LaInZnSe3 (space group P21/m) by mBJ → hole eff. mass (directional harmonic avg.) 0.515 m_e
InGa3Al2P6 (space group C2), neutral In-on-Al antisite, 36-atom cell by r2SCAN+D3(BJ)-ATM → calculated widest DOS gap near the Fermi level EF 1.885 eV, calculated E_LUMO − E_HOMO 1.885 eV
MnZrGe (010) surface (space group Pnma), 3.7 Å slab by GGA-PBEsol → surface energy σ 2.21 J/m2
Mo₃W₂Nb₂ (100) surface (space group C2/m), 14.9 Å slab by vdW-DF-cx → density of states N(E) averaged over approximately EF ± 0.2 eV 0.715 states/eV per atom
Cs2LiDyBr6 (space group P4/mmm) by GGA-PBEsol → maximum site-projected spin moment 4.801 μB
Ga₂ZnAgSc₄ (space group R3̄m), neutral vacancy on the Ga sublattice, 32-atom supercell, elemental reference states by r²SCAN → defect formation energy 2.47 eV
BiIn₂Se₄ (space group Imma) by SevenNet-0 (machine-learned potential) → bulk modulus 42 GPa
CuAl2-type In₂Ag, Y at the Ag position, 25% Y substitution by DFT-LDA → density of states N(E) averaged over approximately EF ± 0.4 eV 0.432 states/eV per atom
InAuNi₂Sb (space group P3m1), Sn at the Sb position, 1 out of 6 by BEEF-vdW → density of states N(E) averaged over approximately EF ± 0.4 eV 0.489 states/eV per atom
SnTi₃ (space group Pm3̄m), As at the Sn position, 1 out of 8 by BEEF-vdW → substitution energy -0.70 eV
B1 zinc oxide, Pt at the Zn position, 1 out of 27 by vdW-DF-cx (remark: doubtful: it includes the strain energy of another functional's geometry) → substitution energy 4.21 eV
GaIrZr₄ (space group P4/mcc), neutral Ir on the Ga site, 24-atom simulation cell by HSE → density of states N(E) averaged over approximately EF ± 0.4 eV 0.967 states/eV per atom
ZnCo₂Y₂ (100) surface (space group Immm), 8.1 Å slab by GGA-PBEsol → surface energy σ 1.52 J/m2
Ru2Rh2Co3 (space group R3m), (11-20) surface, 5.2 Å film by GGA-PBEsol → vacuum work function 4.62 eV
Sn₂Ge₅Se₂Te₅ (space group Cm), S at the Se position (next to 6 Ge), 1 out of 6 by HSE (remark: doubtful: it includes the strain energy of another functional's geometry) → substitution energy 0.13 eV
Cd₄SrBa (space group F4̄3m) by r²SCAN → ρ 6.407 g cm⁻³, average nearest-neighbor distance ⟨dNN⟩ 3.317 angstrom, a 8.876 angstrom, average nearest-neighbor distance around Cd (CN = 6) 3.138 angstrom
InSc₂N₃ (001) surface (space group Cmcm), 4.5 Å slab by DFT-LDA → VBM depth below vacuum 4.52 eV
Ni3V2O8 (space group Cmce), Au substituting for Ni (site 2 of 2), 1 in 6 by HSE (remark: doubtful: the moment doesn't fit the electron count, so bands are partly filled on this k-mesh) → calculated widest DOS gap near the Fermi level EF 1.591 eV, calculated E_LUMO − E_HOMO 0.000 eV, net μ_spin per cell 10 μB, maximum site-projected spin moment 1.713 μB [expt.: undoped Ni3V2O8 (Kagome staircase, Cmce): band gap 2.29 eV (single crystal, 300 K, optical absorption)]
cryolite-type sodium hexafluoroferrate by HSE → calculated widest DOS gap near the Fermi level EF 5.360 eV, calculated E_LUMO − E_HOMO 5.360 eV, maximum site-projected spin moment 4.261 μB
anti-CdCl2-type cesium oxide (112̄0) surface (space group R3̄m), 10.3 Å slab by r²SCAN → VBM depth below vacuum 2.16 eV
NbZr₃N₃ (010) surface (space group Cmcm), 9.0 Å slab by r2SCAN+SOC → vacuum work function 2.53 eV
Au₂MgF₈ (space group C2/m), O at the F position (site 1 of 3), 1 out of 24 by r2SCAN+D4 → net μ_spin per cell 1 μB, maximum site-projected spin moment 0.776 μB
Ag₃Au₂ (space group C2/m) by PET-OMAD-S (machine-learned potential) → E_form -0.04 eV per atom
Ni₅Pt₂Co₂ (space group C2/m) by GGA-PBEsol (remark: without LO-TO splitting) → highest phonon wavenumber at q = 0 (without LO–TO splitting) 263 cm^-1
VO, (11-20) film, about 9 Å thick, with Se for the outermost O by GGA-PBEsol → average nearest-neighbor distance ⟨dNN⟩ 2.089 angstrom, thickness d from the bottommost to the topmost atom 9.714 angstrom, dNN between a substituted site and the rest of the film 2.372 angstrom
RhSn2, (101) film, about 11 Å thick, with Pb for the outermost Sn by r²SCAN → density of states N(E) averaged over approximately EF ± 0.2 eV 0.549 states/eV per atom
Fe₄ScLuC₄ (space group F222) by GGA-PBEsol → volume per atom 10.4 Å³/atom
SrAl2H2 (space group P-3m1) by OFR2 (remark: doubtful: it includes the strain energy of another functional's geometry) → E_form -0.37 eV per atom
Rh₃Ti (101̄1) surface (space group P6₃/mmc), 9.5 Å slab by rev-vdW-DF2 → vacuum work function 4.77 eV
AuTaHf (100) surface (space group P4/nmm), 6.9 Å slab by r2SCAN+SOC → density of states N(E) averaged over approximately EF ± 0.2 eV 0.991 states/eV per atom
plutonium ditelluride (100) surface (space group P4/nmm), 10.9 Å slab by BEEF-vdW → vacuum work function 4.96 eV
Al₃InAs₂Sb₂ (112̄0) surface (space group P3m1), 6.4 Å slab by MS-B86bl → E_vac − E_CBM 4.28 eV